Computed values

Formula & Space group & System & Method & Remark & Result & expt. \\
\hline
tungsten tetraboride & Immm, No. 71 & - & r2SCAN & - & volume 8.5 Å³ per atom & WB4 (P63/mmc): volume = 7.42 Å³/atom (diffraction) \\
Ca$_{9}$Nb$_{7}$O$_{24}$ & P$\bar{1}$, No. 2 & (100) facet & r2SCAN & - & surface energy 1.19 J/m² & - \\
SiS & Cmcm & - & r²SCAN+rVV10 & - & density 2.25 g/cm³; energy above competing phases 76 meV/atom; cohesive energy 4.44 eV/atom & SiS (phase not stated): density = 1.853 g/cm³ (288 K) \\
wurtsalt ZnZrN$_{2}$ & - & (01$\bar{1}$3) facet & r2SCAN & may be polar & surface energy 1.64 J/m² & - \\